DFT results

r²SCAN run on Mg3Cd2BeZn2S8 (space group Cmm2) finished: calculated band gap = 3.0 eV
HSE06@PBE run on PbHgTe2 (space group P3m1), sheet, 1 layer finished: calculated band gap = 1.2 eV
r2SCAN+D4 run on SbBr3 (space group R-3) finished: calculated band gap = 2.9 eV
HSE06 run on La2LuYO6 (space group Pm) finished: calculated band gap = 5.5 eV
HSE06@PBE run on Pb3SSeTe (space group P3m1), (11-20)-oriented surface, 8.9 Å thick layer finished: calculated band gap = 1.7 eV
RPBE run on Al3Ag, (11-20) slab, slab thickness of about 10 Å finished: calculated band gap = 0.0 eV
HSE06@PBE run on ZrSiO4 (space group Pmc21) finished: calculated band gap = 6.4 eV [observed: ZrSiO4 (phase not stated): band gap 6.5 eV]
PBE0 run on GaAl2Sc2YN6 (space group C2) finished: calculated band gap = 3.0 eV
LDA run on GaInAsSb (space group P3m1) finished: calculated band gap = 0.0 eV
HSE06@PBE run on AlGaInP3 (space group P3m1), (11-20)-oriented surface, 7.9 Å thick layer finished: calculated band gap = 2.0 eV
non-SCC DFTB+LJ (tight binding) run on w-BN (space group P63mc), (10-10)-oriented surface, 11.1 Å thick layer finished: calculated band gap = 4.3 eV [observed: bulk BN (hexagonal, P63/mmc): band gap 5.95 eV]
HSE06@PBE run on GaInAg2Se4 (space group I-4), (100)-oriented surface, 9.0 Å thick layer finished: calculated band gap = 1.5 eV [observed: bulk AgGa0.5In0.5Se2 (alloy, I-42d): band gap 1.4 eV (optical transmission edge)]
r2SCAN+rVV10+SOC run on B2CTe (space group R3m), 2D sheet, 1L finished: calculated band gap = 0.0 eV
PBEsol run on hexagonal CdS, (10-10)-oriented surface, 7.1 Å thick layer finished: calculated band gap = 1.6 eV [observed: bulk CdS (hexagonal, P63mc): band gap 2.42 eV]
HSE03 run on CrZrCN (space group P3m1) finished: calculated band gap = 0.0 eV
PBE run on HfNCl (space group Pmmn) finished: calculated band gap = 2.2 eV [observed: HfNCl (β, R-3m): band gap 3.5 eV (indirect, approximate)]
B3LYP run on AlSb finished: calculated band gap = 2.5 eV [observed: band gap 1.58 eV (sphalerite, 300 K, indirect)]
r²SCAN run on Ga2AlPAs2 (space group I-4m2) finished: calculated band gap = 1.8 eV
PBE run on Ni2Pt, (001) slab, thickness ≈ 12 Å, indexed as {110} in the underlying cubic cell finished: calculated band gap = 0.0 eV
LDA run on PtCuSn2, (10-10) film, about 11 Å thick, with Ge for the outermost Sn finished: calculated band gap = 0.0 eV
HSE06@PBE run on baddeleyite-type TaNO finished: calculated band gap = 3.3 eV [observed: band gap 2.5 eV (approximate value)]
r2SCAN+rVV10 run on Sn4S7Se (space group Cm), 2D sheet, 1L finished: calculated band gap = 1.4 eV
PBE run on Sc2O3 (space group R-3c), (0001)-oriented surface, 9.6 Å thick layer finished: calculated band gap = 4.2 eV [observed: bulk Sc2O3 (Ia-3): band gap 6.0 eV (approximate)]
HSE06 run on alpha-SnSe (space group Pnma), sheet, 1 layer (remark: doubtful: the k-points may have missed a band edge, or a crossing of bands) finished: calculated band gap = 1.5 eV [observed: SnSe (alpha phase, Pnma): band gap 1.4 eV (few layers, film, 6 layers, 4.2 K, scanning tunneling spectroscopy)]
HSE06@PBE run on Cd2SeTe (space group R3m), (11-20)-oriented surface, 4.5 Å thick layer finished: calculated band gap = 2.7 eV
HSEsol run on B2AsSb (space group P3m1), (11-20) surface, 5.3 Å film (remark: doubtful: the step to a band edge, which was taken from another method's bands, may not hold here) finished: calculated band gap = 0.4 eV
PBE+D4 run on InGaBi2 (space group P-4m2), (001) surface, 4.7 Å film finished: calculated band gap = 0.0 eV
HSE06@PBE run on CdPbSSe (space group R3m), (11-20)-oriented surface, 6.0 Å thick layer finished: calculated band gap = 2.1 eV
HSE06@PBE run on GaIn3Se2S2 (space group P3m1) finished: calculated band gap = 1.1 eV
HSE06@PBE run on vacancy-ordered double perovskite HfCs2Cl6 finished: calculated band gap = 5.7 eV [observed: optical gap 5.6 eV (powder, photoluminescence excitation maximum of the intrinsic 375 nm emission)]
HSE06@PBE run on InS (space group C2/m), sheet, 3 layers finished: calculated band gap = 2.6 eV [observed: bulk InS (β, orthorhombic, Pnnm): band gap 2.07 eV (indirect)]
optB88-vdW run on SnGeSeTe (space group Pm) finished: calculated band gap = 0.5 eV